{"compound": "cubic GaP", "system": "(110)-oriented surface, t_film = 11.7 Å", "experiment": "ionisation energy 6.01 eV ((110) face)", "method": "DFT-PBE", "VBM depth below vacuum [eV]": 5.32}
{"compound": "α-YbH2", "system": "(110)-oriented surface, t_film = 4.4 Å", "method": "DFT (r2SCAN)", "remark": "4f levels left out", "VBM depth below vacuum [eV]": 4.63}
{"compound": "chalcopyrite CuGaSe2", "system": "(110)-oriented surface, t_film = 7.9 Å", "method": "DFT (LDA)", "VBM depth below vacuum [eV]": 5.44}
{"compound": "rhombohedral Al3B2P2As3", "space_group": "R3m, no. 160", "system": "(11-20)-oriented surface, t_film = 3.7 Å", "method": "DFT-PBEsol", "VBM depth below vacuum [eV]": 5.48}
{"compound": "CaF2", "system": "(010) slab, approximately 8 Å thick, with H on the outermost F sites", "method": "DFT (LDA)", "VBM depth below vacuum [eV]": 5.55}
{"compound": "InGaAl2Sb4", "space_group": "Cm", "system": "(010) surface, 8.8 Å film", "method": "LAK", "VBM depth below vacuum [eV]": 4.87}
{"compound": "monoclinic Cu2NCl", "space_group": "C2, no. 5", "system": "(100)-oriented surface, t_film = 4.7 Å", "method": "DFT-PBEsol", "VBM depth below vacuum [eV]": 6.36}
{"compound": "trigonal MoSeTe", "space_group": "P-3m1, no. 164", "system": "2D slab, 1 monolayer", "method": "DFT-PBE", "remark": "doubtful", "VBM depth below vacuum [eV]": 4.76}
{"compound": "rhombohedral BN", "system": "2D slab, number of layers: 5", "method": "DFT (LDA)", "remark": "doubtful", "VBM depth below vacuum [eV]": 5.63}
{"compound": "2H-SnS2", "system": "2D slab, 1 monolayer", "experiment": "SnS2 (P-3m1): ionisation energy 6.44 eV (single crystal, 300 K, slight surface contamination, possible band bending, XPS)", "method": "PBEsol+D3(BJ)", "VBM depth below vacuum [eV]": 6.69}
{"compound": "HgTe", "space_group": "F-43m", "system": "(110) surface, 4.6 Å film", "experiment": "HgTe (F-43m): ionisation energy 5.5 eV (photoelectric threshold)", "method": "DFT-PBEsol", "VBM depth below vacuum [eV]": 5.00}
{"compound": "CdI2-type HfS2", "system": "2D slab, number of layers: 5", "method": "PBE0@PBE", "VBM depth below vacuum [eV]": 7.12}
{"compound": "rhombohedral YAlO3", "space_group": "R-3c, no. 167", "system": "(11-20)-oriented surface, t_film = 7.9 Å", "method": "DFT-PBE", "VBM depth below vacuum [eV]": 6.48}
{"compound": "rhombohedral InAlO3", "space_group": "R3c, no. 161", "system": "(11-20)-oriented surface, t_film = 5.2 Å", "method": "DFT-PBE", "VBM depth below vacuum [eV]": 6.39}
{"compound": "In4TeSeS2", "space_group": "Pm", "system": "sheet, 1 layer", "method": "DFT (LDA)", "remark": "doubtful", "VBM depth below vacuum [eV]": 6.01}
{"compound": "cubic CsKO", "space_group": "F-43m, no. 216", "system": "(110)-oriented surface, t_film = 9.3 Å", "method": "DFT (LDA)", "VBM depth below vacuum [eV]": 2.52}